Simulation summary

Zr3Mo3Bi2 [R32] by SevenNet-0 (machine-learned potential) -> cell volume per atom 21 Å^3/atom
SnTiSi2O8 [P3, trigonal], external pressure of 4.5 GPa by DFT-LDA -> cell volume per atom 16 Å^3/atom
TaNbV2O10 [Pm] by DFT (PBEsol) -> cell volume per atom 12 Å^3/atom
MoNbSe4 [P-6m2, hexagonal] by GFN1-xTB (tight binding) -> cell volume per atom 19 Å^3/atom
ordered Hf0.5Zr0.5N [P-3m1, trigonal], +1.5% uniaxial strain parallel to [11-20] by r2SCAN meta-GGA -> cell volume per atom 12 Å^3/atom
K2PtF6 (potassium hexafluoroplatinate) [P-3m1, trigonal] by optB88-vdW -> cell volume per atom 14 Å^3/atom [expt.: volume 14.81 Å³/atom (diffraction)]
In2GaN3 [P3m1] by revTPSS -> cell volume per atom 14 Å^3/atom
Nb2C [P-3m1], +1.5% uniaxial strain along [11-20] by DFT (PBE) -> cell volume per atom 14 Å^3/atom
GeSiN2O [Cm, monoclinic], (001) biaxial strain, ε = +3% by DFT (PBE) -> cell volume per atom 14 Å^3/atom
InTlBi2 [P3m1] by r2SCAN meta-GGA -> cell volume per atom 40 Å^3/atom
ordered Sc0.4In0.2Al0.4N [Imm2, orthorhombic], ordered, space group Imm2, 68% unlike pairs by PET-OMat-S (machine-learned potential) -> cell volume per atom 11 Å^3/atom
ordered In0.4Ga0.6As [R3m, rhombohedral] by DFT (PBEsol) -> cell volume per atom 25 Å^3/atom
monoclinic hafnium dioxide, external pressure of 12 GPa by DFT (PBEsol) -> cell volume per atom 11 Å^3/atom [expt.: HfO2 (P21/c) at ambient pressure: volume 11.53 Å³/atom (diffraction)]
3C-carborundum, (110) biaxial strain, ε = +3% by PBE+D4 -> cell volume per atom 11 Å^3/atom [expt.: unstrained SiC (F-43m): volume 10.35 Å³/atom (diffraction)]
AgCu5Sb2 [Amm2] by PET-OMat-S (machine-learned potential) -> cell volume per atom 16 Å^3/atom
NaBiS2 (sodium bismuth disulfide) [R-3m, rhombohedral] by r²SCAN+D3(BJ) -> cell volume per atom 23 Å^3/atom